DFT results

Task: estimate the PBEsol result for Cs4S4Se (P-43m) (+4.5% biaxial strain in the (111) plane, other dimensions held).
Answer: average nearest-neighbor distance ⟨d_NN⟩ 2.886 angstrom, shortest bond length from Cs to its first coordination sphere 3.466 angstrom and maximum distance from Cs to its first-shell neighbors 3.897 angstrom

Task: estimate the PBEsol result for GaScO3 (Cm).
Answer: lattice constant a 11.78 angstrom, b-axis lattice constant 3.090 angstrom, cell length c 6.418 angstrom, mass density 4.829 g/cm3, average nearest-neighbor distance ⟨d_NN⟩ 1.944 angstrom and conventional-cell β 106.7 deg

Task: estimate the PBE result for Cd2MgSe4Sn (C2/m) (at 12 GPa).
Answer: mean atomic volume 20.7 Å³/atom

Q: What does PBE+D3(BJ) give for NbReS4 (R3m) (at 1.5 GPa)?
A: The total magnetic moment per atom is 0.04 μB per atom.

Task: estimate the LDA result for STeZn2 (P3m1) (-2.25% biaxial strain in the (11-20) plane, other dimensions held).
Answer: lowest ω_opt(Γ) (< 0 if imaginary) 40.15 cm-1

Task: estimate the PET-MAD-S 1.6 (machine-learned potential) result for Ge7Si (R3) (+1.5% shear strain between [0001] and [1-100]).
Answer: energy difference ΔE with respect to the unstrained lattice 0.683 meV/atom and tangential stress 0.709 GPa

Q: What does LDA give for bcc Fe (Im-3m)?
A: The elastic stiffness constant C12 is 190.0 GPa, the elastic stiffness constant C44 is 133.2 GPa, the largest atomic spin magnetic moment is 2.173 μB, the Poisson's ratio (Hill) is 0.306, the polycrystalline longitudinal elastic wave velocity v_l is 6.639 km/s and the aggregate shear-wave velocity V_S is 3.508 km/s.
As measured, Fe (Im-3m) has a C12 of 141 GPa (α, single crystal), a C44 of 116 GPa (bcc, 250 K), an ordered moment of 2.2 μB (bcc, for Fe, 0 K, neutron diffraction), a Poisson's ratio of 0.29 (Armco iron), a longitudinal speed of sound of 5.9 km/s (isotropic material) and a transverse speed of sound of 3.11 km/s (polycrystal, 300 K).

Q: What does GFN1-xTB (tight binding) give for GeSiSn2 (P3m1) (+1.5% biaxial strain in the (0001) plane, other dimensions held)?
A: The energy difference ΔE with respect to the unstrained lattice is 5.545 meV/atom and the average in-plane stress (σ_xx + σ_yy)/2 (tensile > 0) is 2.087 GPa.